First-principles data

PBEsol run on triclinic Pd8MgCa3 (P1) finished: N(E) within ~0.4 eV of EF = 0.538 states/eV per atom
MS-PBEl run on trigonal AlInNSb (P3m1), neutral Al-on-In antisite defect (Al_In), supercell of 36 atoms finished: N(E) within ~0.4 eV of EF = 0.224 states/eV per atom
r2SCAN run on CaRuO3 (P6322), Y substituting for Ca, 1 in 6 finished: N(E) within ~0.4 eV of EF = 0.565 states/eV per atom
OFR2 run on ZrTiAs2Te2 (Imm2), neutral As-on-Ti antisite, 30-atom cell finished: N(E) within ~0.4 eV of EF = 0.336 states/eV per atom
OFR2 run on tetragonal Au4NiMg2 (I4/mmm), Li at the Ni position (Li_Ni), 1-in-4 replacement finished: N(E) within ~0.4 eV of EF = 0.335 states/eV per atom
r²SCAN+SOC run on tetragonal Ir2ThGe2 (P4/nmm), neutral Th vacancy (V_Th), supercell of 40 atoms finished: N(E) within ~0.4 eV of EF = 0.449 states/eV per atom
r²SCAN+rVV10+SOC run on trigonal IrGe4 (P3121) finished: N(E) within ~0.4 eV of EF = 0.215 states/eV per atom
HSE06 run on tetragonal Ru2La2GeSi (P4mm), neutral Ru vacancy (V_Ru), supercell of 24 atoms finished: N(E) within ~0.4 eV of EF = 0.583 states/eV per atom
HSE06 run on monoclinic GaZn2Ti3 (C2/m) finished: N(E) within ~0.4 eV of EF = 0.635 states/eV per atom
SOGGA11 run on orthorhombic AlFe (Imma) finished: N(E) within ~0.4 eV of EF = 0.986 states/eV per atom, electron spin polarization in an energy window around EF = -9.78 %, largest single-site spin moment (m_max) = 1.515 Bohr magnetons [lab value: AlFe (Pm-3m): ordered moment 0 μB (for Fe)]
r2SCAN run on tetragonal Ru4Ta3Sc (P4/mmm) finished: N(E) within ~0.4 eV of EF = 0.889 states/eV per atom
HSE06 run on Nb3WAl2C2 (P3m1), neutral Al vacancy (next to 6 Al and 6 Nb), 32-atom cell finished: N(E) within ~0.4 eV of EF = 0.357 states/eV per atom